First-principles data

Task: estimate the GGA-PBE result for rhombohedral Pt4Bi7Sb (#146).
Answer: D(E) averaged from about 0.4 eV below to about 0.4 eV above EF 0.385 states/eV per atom

Q: What does AM05 give for tetragonal KLaTi2O6 (#123) (remark: doubtful)?
A: The reciprocal of the direction-averaged inverse hole effective mass is 1.417 m₀.

Task: estimate the PBE+D3 result for Cu2AsBr (R3m).
Answer: cell volume per atom 20.8 A^3/atom

As measured, unstrained RuBr3 (P63/mcm) has a volume of 26.69 Å³/atom (293 K, diffraction).
Task: estimate the r2SCAN+D3(BJ) result for RuBr3 (P63/mcm) (+1.2% biaxial strain in the (0001) plane).
Answer: cell volume per atom 26.8 A^3/atom

Task: estimate the GGA-PBE result for SnSi3C4 (Amm2) (+4.5% uniaxial strain along [001]).
Answer: unit-cell parameter a 3.185 Å, b-axis lattice constant 6.385 Å, lattice parameter c 9.543 Å, D_calc 4.295 g/cm3, nearest-neighbor distance averaged over all atoms 1.939 Å and shortest Si–X distance (X in the first shell) 1.864 Å

Q: What does GGA-PBEsol give for cubic K2BiNbO6 (#225) (fixed K2TaNbO6 cell) (remark: doubtful)?
A: The static k value is 24.6.

Q: What does r²SCAN give for Hg5STe4 (R3m)?
A: The D(E) averaged from about 0.2 eV below to about 0.2 eV above EF is 0.049 states/eV per atom.

Q: What does HSEsol give for orthorhombic TiSO5 (#62) (ε_biax = +1.6% in the (100) plane)?
A: The calculated band gap Eg is 3.58 eV.

Experimentally, unstrained Fe5B2Si (tetragonal Cr5B3 type, I4/mcm) has a saturation moment per atom of 1.133 μB (ceramic, 5 K, SQUID magnetometry).
Q: What does GGA-PBE give for tetragonal Fe5B2Si (#140) (ε_biax = -2.4% in the (001) plane)?
A: The net magnetic moment μ is 1.03 μB per atom.

Task: estimate the GGA-PBEsol result for orthorhombic MnFeNi2 (#44) (ε_biax = +0.5% in the (001) plane).
Answer: unit-cell parameter a 3.504 Å, b-axis lattice constant 3.504 Å, lattice parameter c 6.957 Å, D_calc 8.870 g/cm3, nearest-neighbor distance averaged over all atoms 2.449 Å and shortest Mn–X distance (X in the first shell) 2.443 Å

Q: What does PET-OMat-S (machine-learned potential) give for tetragonal Mo2ZrCN2 (#139)?
A: The ΔEf is -0.47 eV atom⁻¹.

Task: estimate the PET-OMAD-S (machine-learned potential) result for rhombohedral Al4HfZrC5 (#160) (pressure: 1.5 GPa).
Answer: cell volume per atom 11.7 A^3/atom

Experiment gives In0.25Ga0.75As (alloy, F-43m) a band gap of 1.18 eV (film, strained on GaAs, optical measurement).
Task: estimate the B3PW91 result for InGa3As4 (Amm2) (+1.5% biaxial strain in the (001) plane).
Answer: calculated smallest direct gap 0.857 eV

Q: What does SCAN give for orthorhombic In2PAs (#31)?
A: The average electron effective mass is 0.04 m₀.

Q: What does GGA-PBEsol give for SrC2N2O2 (C2/c)?
A: The D_calc is 2.846 g/cm3, the nearest-neighbor distance averaged over all atoms is 1.401 Å, the unit-cell parameter a is 8.379 Å, the b-axis lattice constant is 5.957 Å, the lattice parameter c is 8.027 Å and the lattice angle β of the conventional cell is 90.87 deg.

In experiments on unstrained Nb4N5 (I4/m), the volume is 11.28 Å³/atom (diffraction).
Task: estimate the GGA-PBE result for tetragonal Nb4N5 (#87) (ε_biax = -3% in the (100) plane).
Answer: cell volume per atom 10.8 A^3/atom

Measurements on unstrained RuAl (Pm-3m) find a bulk modulus of 208 GPa.
Q: What does GGA-PBE give for B2 RuAl (Pm-3m) (on the lattice of RuSi)?
A: The K0 is 272 GPa.

Q: What does GGA-PBEsol give for cubic Rb3LiO2 (#224)?
A: The average electron effective mass is 0.38 m₀.

Q: What does r2SCAN+rVV10 give for rhombohedral WSTe (#160) (remark: without LO-TO splitting)?
A: The highest optical phonon frequency at Γ is 397 1/cm.

Task: estimate the r²SCAN result for orthorhombic Cs4Si3S3 (#42).
Answer: ΔEf -0.63 eV atom⁻¹

As measured, GaAs0.5Sb0.5 (alloy, F-43m) at ambient pressure has a band gap of 0.81 eV.
Task: estimate the MS2 result for Ga2AsSb (P-4m2) (at 2 GPa).
Answer: calculated band gap Eg 0.51 eV

Measurements on HfNi2 (Fd-3m) find a volume of 13.72 Å³/atom (diffraction).
Task: estimate the PET-OMat-S (machine-learned potential) result for C15 HfNi2.
Answer: cell volume per atom 13.7 A^3/atom

Q: What does HSE give for monoclinic CaMgZn4As4 (#10) (ε_biax = -1.2% in the (001) plane)?
A: The calculated smallest direct gap is 1.105 eV.

In experiments on unstrained Mn3GaN (cubic, Pm-3m), the ordered moment is 2.34 μB (for Mn, 4.2 K).
Q: What does GGA-PBEsol give for cubic Mn3GaN (manganese gallium nitride) (#221) (ε_biax = +1% in the (001) plane)?
A: The D(E) averaged from about 0.2 eV below to about 0.2 eV above EF is 0.734 states/eV per atom, the spin polarization near EF is -30.02 % and the largest local spin magnetic moment μ_spin is 1.003 μB.